crystal & symmetry & system & experiment & theory & result \\
\hline
(SF$_{3}$)(BF$_{4}$) & P6$_{3}$mc & - & - & a learned potential, harmonic, on a structure that the potential relaxed and DFT didn't & lowest Γ-point optical phonon frequency from a machine-learned potential (negative if imaginary) 14 1/cm; MLIP highest zone-center phonon frequency without the non-analytical correction 1203 1/cm; phonon ω$_{min}$ over cell-doubling q (ML potential, < 0 if imaginary) -3 1/cm; highest phonon frequency from a machine-learned interatomic potential 1211 1/cm \\
Al8Hf3N12 & P31m & - & - & a learned potential, harmonic, on a structure that the potential relaxed and DFT didn't & lowest Γ-point optical phonon frequency from a machine-learned potential (negative if imaginary) 71 1/cm; MLIP highest zone-center phonon frequency without the non-analytical correction 853 1/cm; phonon ω$_{min}$ over cell-doubling q (ML potential, < 0 if imaginary) 42 1/cm; imaginary soft-mode frequency from an ML potential (most negative value, 0 if none) 0 1/cm; highest phonon frequency from a machine-learned interatomic potential 907 1/cm; average phonon frequency from a machine-learning interatomic potential 470 1/cm \\
F17 K3 Pb5 Th1 & Pmc2₁, #26 & element: F & - & PET-MAD, harmonic, on a structure that the potential relaxed and DFT didn't & lowest Γ-point optical phonon frequency from a machine-learned potential (negative if imaginary) -40 1/cm; MLIP highest zone-center phonon frequency without the non-analytical correction 456 1/cm; phonon ω$_{min}$ over cell-doubling q (ML potential, < 0 if imaginary) -56 1/cm; imaginary soft-mode frequency from an ML potential (most negative value, 0 if none) -56 1/cm; highest phonon frequency from a machine-learned interatomic potential 466 1/cm \\
Ca$_{3}$As$_{2}$F$_{4}$ & C222$_{1}$ & - & - & a learned potential, harmonic, on a structure that the potential relaxed and DFT didn't & lowest Γ-point optical phonon frequency from a machine-learned potential (negative if imaginary) 53 1/cm; MLIP highest zone-center phonon frequency without the non-analytical correction 423 1/cm; phonon ω$_{min}$ over cell-doubling q (ML potential, < 0 if imaginary) 30 1/cm; imaginary soft-mode frequency from an ML potential (most negative value, 0 if none) 0 1/cm; highest phonon frequency from a machine-learned interatomic potential 431 1/cm; average phonon frequency from a machine-learning interatomic potential 221 1/cm \\
Na$_{6}$Fe$_{3}$(PO$_{4}$)$_{4}$ & I$\bar{4}$3d & element: Na & - & a learned potential, harmonic, on a structure that the potential relaxed and DFT didn't & lowest Γ-point optical phonon frequency from a machine-learned potential (negative if imaginary) 51 1/cm; MLIP highest zone-center phonon frequency without the non-analytical correction 1145 1/cm; phonon ω$_{min}$ over cell-doubling q (ML potential, < 0 if imaginary) 47 1/cm; imaginary soft-mode frequency from an ML potential (most negative value, 0 if none) 0 1/cm; highest phonon frequency from a machine-learned interatomic potential 1147 1/cm; average phonon frequency from a machine-learning interatomic potential 426 1/cm \\
PbCdO$_{3}$ & R$\bar{3}$ & - & - & a learned potential, harmonic, on a structure that the potential relaxed and DFT didn't & lowest Γ-point optical phonon frequency from a machine-learned potential (negative if imaginary) 93 1/cm; MLIP highest zone-center phonon frequency without the non-analytical correction 579 1/cm; phonon ω$_{min}$ over cell-doubling q (ML potential, < 0 if imaginary) 57 1/cm; imaginary soft-mode frequency from an ML potential (most negative value, 0 if none) 0 1/cm; highest phonon frequency from a machine-learned interatomic potential 584 1/cm; average phonon frequency from a machine-learning interatomic potential 296 1/cm \\
Gd$_{2}$O$_{3}$ & C2/m & - & Gd2O3 (Ia-3): highest zone-centre phonon = 569 cm⁻¹ (powder, Raman) & a learned potential, harmonic, on a structure that the potential relaxed and DFT didn't & lowest Γ-point optical phonon frequency from a machine-learned potential (negative if imaginary) 52 1/cm; MLIP highest zone-center phonon frequency without the non-analytical correction 593 1/cm; phonon ω$_{min}$ over cell-doubling q (ML potential, < 0 if imaginary) 27 1/cm; imaginary soft-mode frequency from an ML potential (most negative value, 0 if none) -17 1/cm; highest phonon frequency from a machine-learned interatomic potential 593 1/cm \\
ordered Na$_{0.5}$Li$_{1.5}$BeF$_{4}$ & Ima2 & element: Li & - & a learned potential, harmonic, on a structure that the potential relaxed and DFT didn't & lowest Γ-point optical phonon frequency from a machine-learned potential (negative if imaginary) 50 1/cm; MLIP highest zone-center phonon frequency without the non-analytical correction 947 1/cm; phonon ω$_{min}$ over cell-doubling q (ML potential, < 0 if imaginary) 40 1/cm; imaginary soft-mode frequency from an ML potential (most negative value, 0 if none) 0 1/cm; highest phonon frequency from a machine-learned interatomic potential 985 1/cm; average phonon frequency from a machine-learning interatomic potential 362 1/cm \\